Computed values

crystal  space group  case  theory  remark  volume [Å³/atom]  lab value
K₃SeH  Pm3̄m  -  DFT-HSE06  -  27.6  -
CdZnS2  P-4m2  at 1.5 GPa  optPBE-vdW  -  22.7  -
ordered MnGeS₀.₅Te₁.₅  R3m  -  DFT-HSE06  not the ground state  24.3  -
Sr₃Ba₃As₄P₂  P6̄2m  -  DFT-r2SCAN  -  32.8  -
MgRb₂O₂  Ibam  -  AM05  -  19.2  -
tetragonal CuSrO₂  -  +1.2% [110] uniaxial strain  LAK  -  13.8  -
ordered PbZnS₁.₅Te₀.₅  R3m  -  SevenNet-l3i5 (machine-learned potential)  -  28.5  -
CaMgW2O8  I-4  -  DFT (LDA)  -  11.3  -
PbGeP₂  I4̄2d  -  PET-OMAD-S (machine-learned potential)  -  23.5  -
Be4SO3  Cm  -  PET-OMAD-S (machine-learned potential)  -  8.6  -
ZnCd₂CaTe₄  I4̄  -  DFT-r2SCAN  -  35.6  -
CSi₂  I4₁/amd  -  SCAN  -  13.0  -
GaCdAsTe  R3m  -  DFT (LDA)  -  27.5  -
In₂S₃  R3̄c  -  PET-OMAD-S (machine-learned potential)  -  22.0  volume = 21.83 Å³/atom (diffraction)
Sr₂AsI  R3̄m  -1.5% [11̄00] uniaxial strain  DFT-HSE06  -  36.0  -
MoTeS₄  P2/m  -  r2SCAN+rVV10  -  22.7  -
Cu2HgSnSSe3  Cm  -  DFT-HSE06  -  24.0  -
Hg₃Pt₂Sr  P6/mmm  -  DFT-PBEsol  -  22.0  -
CaLa2InN  P4/mmm  -  r2SCAN+SOC  -  26.1  -
WHgO₄  C2/c  -  DFT-PBEsol  -  13.5  volume = 13.47 Å³/atom (295 K, diffraction)
Cd₃PBrI₂  Pm  -  DFT-PBEsol  -  34.2  -
Ta2ZnAl  Amm2  +1% biaxial strain in the (001) plane  HSEsol  -  16.2  -
Zn₂MgS₃  P3m1  -  PBEsol+D3  -  19.8  -
In₂CuAgTe₄  I4̄2m  -  TM  -  31.3  -